Computed values

Q: What does HSE06 give for hexagonal Ti4La2O11 (P63, No. 173)?
A: The calculated E_gap is 4.25 eV.

Q: What does the Boltzmann equation for a metal (on r2SCAN's electron-phonon coupling, with PBEsol's spin-orbit correction) give for LiAu2 (R-3m) (spin-orbit: if heavy)?
A: The phonon-limited electrical resistivity at room temperature (r2SCAN, including any spin-orbit correction) is 5.88 μΩ-cm, the minimum over directions of the phonon-limited resistivity ρ at room temperature (r2SCAN, with SOC correction if any) is 4.24 μΩ-cm, the resistivity along the most resistive direction divided by that along the least resistive (r²SCAN, any spin-orbit correction included) is 6.22, the conduction-electron mean free path at room temperature calculated with r2SCAN plus any correction for spin-orbit interaction is 17.3 nm, the τ_Drude(300 K) is 13.8 fs and the electrical resistivity of a square nanowire 8 nm wide at room temperature (r2SCAN, with any SOC correction) is 8.9 μΩ-cm.

Task: estimate the r2SCAN+D4 result for ZrNb2 (Fd-3m).
Answer: elastic shear modulus 25 GPa and Young's modulus E 71 GPa

Task: estimate the r2SCAN result for cubic Bi12SnGa4Zn6Rb4 (I-43m, No. 217) (non-spin-polarized).
Answer: calculated E_g (direct) 0.41 eV

Task: estimate the r2SCAN result for L12 HfAl3 (Pm-3m).
Answer: formation energy -0.41 eV atom⁻¹
In the lab, HfAl3 (I4/mmm) shows a formation enthalpy of -148 kJ/mol (give or take 0.021, at 300 K, by direct drop calorimetry).

Task: estimate the r2SCAN result for trigonal CuY2KO4 (P-3m1, No. 164).
Answer: magnetic moment per atom 0.00 μB per atom

Q: What does r2SCANh give for cubic Cr3Al2Ca3O12 (Ia-3d, No. 230)?
A: The mean atomic volume is 11.2 Å³/atom.

Q: What does r2SCAN give for the (110) surface of Y2Ni2O7 (Fd-3m) (no spin)?
A: The surface energy γ is 2.03 J/m2.

Q: What does r2SCAN give for monoclinic TlSbO2 (C2/c, No. 15)?
A: The calculated E_gap is 1.90 eV.

Task: estimate the r2SCAN result for rhombohedral Hf3YKCN4 (R3m, No. 160).
Answer: incompressibility 157 GPa

Task: estimate the r2SCAN+rVV10 result for the (0001) surface of K2Pt3HfS6 (R-3m).
Answer: ionization potential 3.17 eV

Q: What does optB86b-vdW give for triclinic Pb2SnC6N3H24I7Br2 (P1, No. 1)?
A: The density is 3.71 g/cm3 and the energy relative to the most stable decomposition products is 48 meV/atom.

Q: What does Boltzmann equation in PET-MAD, on a structure that the potential relaxed and DFT didn't give for Cs2BiSb (P212121) (temperature: 300)?
A: The coherence fraction κ_C/κ_L at room temperature (MLIP, BTE) is 30.81 %, the τ_4ph⁻¹/τ_tot⁻¹ for heat-carrying phonons at room temperature (machine-learned potential, Boltzmann equation) is 21.8 %, the Λ_50 at room temperature (phonon BTE, MLIP) is 5.5 nm, the lattice thermal conductivity κ_a at room temperature (Boltzmann transport, ML potential) is 0.15 W/m-K, the b-axis lattice thermal conductivity at room temperature (machine-learned interatomic potential, phonon BTE) is 0.29 W/m-K and the c-axis lattice thermal conductivity at room temperature from the Boltzmann transport equation with a machine-learned potential is 0.17 W/m-K.

Q: What does Meep, on r2SCAN with the gap of HSE06 give for rocksalt chromium nitride (Fm-3m, No. 225)?
A: The wire-grid polarizer extinction ratio at 365 nm is 25.1 dB and the TM transmittance of the wire-grid polarizer at 365 nm is 67 %.

Task: estimate the r2SCAN result for orthorhombic IrPtTeSe3 (Pnma, No. 62).
Answer: mean atomic volume 23.4 Å³/atom

Task: estimate the r2SCAN result for monoclinic AlTl5O4 (P21/c, No. 14).
Answer: elastic shear modulus 7 GPa and Young's modulus E 18 GPa

Q: What does r2SCAN give for rhombohedral Ga12Sc7Y9La3SbO48 (R3, No. 146)?
A: The density is 5.38 g/cm3, the energy relative to the most stable decomposition products is 28 meV/atom and the E_coh is 6.27 eV atom⁻¹.

Q: What does r2SCAN+U give for cubic Cr4MnCoO8 (F-43m, No. 216)?
A: The mean atomic volume is 10.6 Å³/atom.

Task: estimate the r2SCAN result for hexagonal TlHf3C2 (P63/mmc, No. 194).
Answer: electrical resistivity of a square nanowire 8 nm wide at room temperature (r2SCAN) 24.7 μΩ-cm

Task: estimate the r2SCAN+rVV10 result for rhombohedral LiVO3 (lithium metavanadate) (R3c, No. 161).
Answer: mean atomic volume 9.3 Å³/atom

Task: estimate the r2SCAN result for orthorhombic Al2SiCN2 (Cmc21, No. 36).
Answer: mean atomic volume 10.4 Å³/atom

Q: What does r2SCAN give for the (110) surface of orthorhombic In2Au2Pd5 (Cmcm, No. 63)?
A: The workfunction is 4.67 eV.

Task: estimate the r2SCAN result for orthorhombic NbGe2 (niobium digermanide) (Fddd, No. 70).
Answer: incompressibility 147 GPa

Task: estimate the HSEsol result for BaAl4C2N2 (P42/m).
Answer: mean atomic volume 12.5 Å³/atom